First-principles data

* Pb6PAs3 (space group R-3m), (0001) biaxial strain, ε = +1.5%: rev-vdW-DF2 (remark: doubtful: the k-mesh, or the interpolation on it, may be too coarse) density of states at the Fermi energy 0.184 states/eV per atom
* TiZrO4 (space group R-3m), at 10 GPa: DFT (r2SCAN) relative volume variation -3.522 %
* In2Ga2AlSb5 (indium gallium aluminum antimonide) (space group R3m): MACE-MPA-0+D3(BJ) (machine-learned potential) lowest zone-center optical phonon frequency (negative if imaginary) 26.83 cm⁻¹
* thortveitite-type In2Si2O7, in the unit cell of In2Ge2O7: DFT (PBEsol) mean nearest-neighbour (NN) spacing 1.758 Å, Si-site bond length averaged over the 4 nearest neighbours 1.664 Å
* ideal beta-cristobalite SiO2: LAK V/N 16.8 Å3/atom; vs measured: volume 15.04 Å³/atom (diffraction)
* Ga4Se3S (space group P3m1): r2SCAN+D3(BJ) length of lattice vector a 3.710 Å, unit cell dimension c 31.81 Å, D_calc 4.799 g/cm3, mean nearest-neighbour (NN) spacing 2.418 Å
* Pt8In2Te (platinum indium telluride) (space group P4/mmm): MACE-MPA-0 (machine-learned potential) incompressibility 166 GPa
* Cs4SnGeBr12 (space group R-3m), +2.25% shear strain between [1-100] and [0001]: DFT (PBEsol) mean nearest-neighbour (NN) spacing 2.826 Å, minimum first-shell coordination distance d_min of Ge 2.492 Å, maximum first-shell Ge–neighbour separation r_max 2.498 Å
* HfZrSi2 (hafnium zirconium silicide) (space group Cmmm): DFT (PBEsol) average DOS within approximately ±0.2 eV of the Fermi level 0.473 states/eV per atom
* WTe2 (tungsten telluride), two-dimensional (2D) nanosheet: DFT (r2SCAN) (remark: without LO-TO splitting) highest-frequency Γ mode without LO–TO splitting 245 cm⁻¹
* Au4In7Sb (space group Amm2), +3% uniaxial strain along [010]: DFT (PBEsol) length of lattice vector a 4.605 Å, length of lattice vector b 9.605 Å, unit cell dimension c 12.94 Å, D_calc 9.938 g/cm3, mean nearest-neighbour (NN) spacing 2.827 Å, minimum first-shell coordination distance d_min of Sb 2.841 Å
* BiSbSTe2 (space group R3m): MACE-MPA-0+D3(BJ) (machine-learned potential) (remark: without LO-TO splitting) highest-frequency Γ mode without LO–TO splitting 221 cm⁻¹